{"compound": "ordered Cd0.8Zn0.2Se", "space_group": "I-4, No. 82", "system": "(001) in-plane biaxial strain of -3.6%", "method": "r²SCAN", "volume [Å³ per atom]": 26.8}
{"compound": "Hf3WS4Se4", "space_group": "R3m, No. 160", "method": "r²SCAN", "volume [Å³ per atom]": 23.1}
{"compound": "Fe2TiSr3O9", "space_group": "P4/mmm, No. 123", "system": "under uniaxial strain of +1.6% in the [110] direction", "method": "PET-OMat-S (machine-learned potential)", "volume [Å³ per atom]": 12.1}
{"compound": "AlTi2C MAX phase", "space_group": "P63/mmc, No. 194", "system": "(10-10) in-plane biaxial strain of +4.5%", "method": "HSE03", "volume [Å³ per atom]": 14.8}
{"compound": "Co2Nb", "space_group": "P63/mmc, No. 194", "experiment": "Co2Nb (Fd-3m): volume = 12.95 Å³/atom (diffraction)", "method": "r²SCAN", "remark": "doubtful", "volume [Å³ per atom]": 13.1}
{"compound": "D03 Fe3Ge", "experiment": "Fe3Ge (P63/mmc): volume = 12.21 Å³/atom (diffraction)", "method": "SCAN+rVV10", "remark": "doubtful", "volume [Å³ per atom]": 11.6}
{"compound": "AlB2P3", "space_group": "P63mc, No. 186", "method": "MACE-MPA-0 (machine-learned potential)", "volume [Å³ per atom]": 14.2}
{"compound": "Ba2TiO3H", "space_group": "Immm", "method": "GGA-PBEsol", "volume [Å³ per atom]": 14.8}
{"compound": "C5H7N11O6", "space_group": "P-1, No. 2", "system": "under an applied pressure of 3 GPa", "experiment": "C5H7N11O6 (P-1) at ambient pressure: volume = 9.97 Å³/atom (150 K, diffraction)", "method": "SCAN+rVV10", "volume [Å³ per atom]": 8.5}
{"compound": "Ga2InTe3", "space_group": "C2/m, No. 12", "method": "r2SCAN+D3(BJ)", "volume [Å³ per atom]": 32.2}
{"compound": "AlMg3N3", "space_group": "P63/mmc, No. 194", "method": "GGA-PBEsol", "volume [Å³ per atom]": 13.7}
{"compound": "CuNb7", "space_group": "I4/mmm, No. 139", "method": "r²SCAN", "volume [Å³ per atom]": 17.3}
{"compound": "Gd3S2F4", "space_group": "I4/mmm, No. 139", "system": "under uniaxial strain of -1.5% in the [001] direction", "method": "PET-OMat-S (machine-learned potential)", "volume [Å³ per atom]": 16.8}
{"compound": "GaZnAg2Pd4", "space_group": "P4/mmm, No. 123", "method": "r²SCAN", "volume [Å³ per atom]": 15.1}
{"compound": "Zr2Ti4TaMoGe4", "space_group": "I4mm", "method": "GGA-PBEsol", "volume [Å³ per atom]": 16.5}
{"compound": "Li2Se", "space_group": "Pn-3m, No. 224", "experiment": "Li2Se (Fm-3m): volume = 18.05 Å³/atom (diffraction)", "method": "HSE", "volume [Å³ per atom]": 27.5}